Computed values

Ga₂AsSb (space group Pmm2), under biaxial strain of +1.2% in the (100) plane by DFT-PBE -> calculated VBM–CBM gap 0.00 eV; vs lab value: unstrained GaAs0.5Sb0.5 (alloy, F-43m): band gap 0.81 eV
HfTiSe2Te2 (space group P3m1), -1.5% biaxial strain in the (0001) plane by PBE+D3(BJ) -> calculated VBM–CBM gap 0.00 eV
ScAlN2 (space group I41/amd) by DFT-PBEsol -> calculated VBM–CBM gap 0.86 eV
MnFe₃ (space group P4/mmm), under biaxial strain of +1% in the (110) plane by DFT-PBE -> calculated VBM–CBM gap 0.00 eV
Pt₃Pd₃GeSi₂ (space group Amm2), under biaxial strain of +1.2% in the (001) plane by revPBE -> calculated VBM–CBM gap 0.00 eV
NbWSi₄ (space group Amm2), under biaxial strain of +1.5% in the (010) plane by DFT-PBE -> calculated VBM–CBM gap 0.00 eV
Ga₂AlP₃ (space group I-4m2) by DFT-r2SCAN -> calculated VBM–CBM gap 1.90 eV
AuInSn3 (space group Cc), +0.5% biaxial strain in the (100) plane by DFT-PBE -> calculated VBM–CBM gap 0.00 eV
NbZrCN (space group P4/mmm), at 16 GPa by DFT-r2SCAN -> calculated VBM–CBM gap 0.00 eV
Ta₂MoCN₂ (space group Amm2), under +3.6% shear between [001] and [100] by DFT-PBEsol -> calculated VBM–CBM gap 0.00 eV
TiPtSi₄ (space group Amm2) by DFT-r2SCAN -> calculated VBM–CBM gap 0.00 eV
AuCuSn₂ (space group Imm2), under biaxial strain of -3% in the (100) plane by DFT (LDA) -> calculated VBM–CBM gap 0.00 eV
Ta₂NS (space group Amm2) by DFT-PBE -> calculated VBM–CBM gap 0.00 eV
TiHf (space group Pmm2) by revPBE -> calculated VBM–CBM gap 0.00 eV
ZrVSiGe (space group Pmm2), under biaxial strain of +1.2% in the (001) plane by DFT-PBE -> calculated VBM–CBM gap 0.00 eV
TiMoSe₂S₂ (space group P-6m2), under biaxial strain of -2% in the (0001) plane by GFN1-xTB (tight binding) (remark: doubtful: it relaxed to a cell whose proportions differ from the given one's by over 8%) -> calculated VBM–CBM gap 0.34 eV
1T-hafnium(IV) sulfide (space group P-3m1) by DFT-HSE06 -> calculated VBM–CBM gap 1.63 eV; vs lab value: band gap 1.96 eV
Zn₅Ge (space group R32), keeping the Zn₅Sb lattice by DFT-PBE -> calculated VBM–CBM gap 0.00 eV
Pb₂SnTiO₆ (space group P4/mmm) by HSEsol -> calculated VBM–CBM gap 2.98 eV
Cr₃GaB₄ (space group Pmmm), ε_biax = +3.6% in the (001) plane, all other strains zero by revTPSS -> calculated VBM–CBM gap 0.00 eV
SbSBr (antimony sulfide bromide) (space group Pnma) by PBE+D2 -> calculated VBM–CBM gap 1.63 eV; vs lab value: band gap 2.2 eV
Hg₂Ge₂N₃Cl₃ (space group R3) by HSE06@PBE -> calculated VBM–CBM gap 1.28 eV
CaZn3O4 (space group Amm2), -2% biaxial strain in the (010) plane by HSE06@PBE -> calculated VBM–CBM gap 3.05 eV
B₂NP (space group Pmm2) by GFN1-xTB (tight binding) -> calculated VBM–CBM gap 0.69 eV
Al4PSb3 (space group Pmm2), +1% biaxial strain in the (001) plane by PBE+D3 -> calculated VBM–CBM gap 0.64 eV
MgCdPb₂O₄ (space group Pm) by WC -> calculated VBM–CBM gap 1.81 eV
AgAu₂Sn (space group R3m) by DFT-PBEsol -> calculated VBM–CBM gap 0.00 eV
LuN (space group Fm-3m) by DFT-PBEsol (remark: doubtful: the gap is so narrow that the bands may be crossed or inverted) -> calculated VBM–CBM gap 0.06 eV; vs lab value: band gap 1.6 eV (rock-salt)
VNbMo₂O₁₀ (space group P4mm) by DFT-r2SCAN -> calculated VBM–CBM gap 0.00 eV
delafossite LaCuO₂ (space group R-3m), under biaxial strain of -0.75% in the (0001) plane by HSE06+D3(BJ) -> calculated VBM–CBM gap 3.98 eV
SbAs (antimony arsenide) (space group R3m) by HSEsol -> calculated VBM–CBM gap 0.00 eV; vs lab value: band gap 0 eV (metallic, no gap)
As₂Se₃ (arsenic(III) selenide) (space group C2/m), ε_biax = +2% in the (100) plane, all other strains zero by DFT-r2SCAN -> calculated VBM–CBM gap 0.61 eV; vs lab value: unstrained As2Se3 (phase not stated): optical gap 1.78 eV (single crystal, 298 K, photon energy where absorption coefficient is 100 cm-1)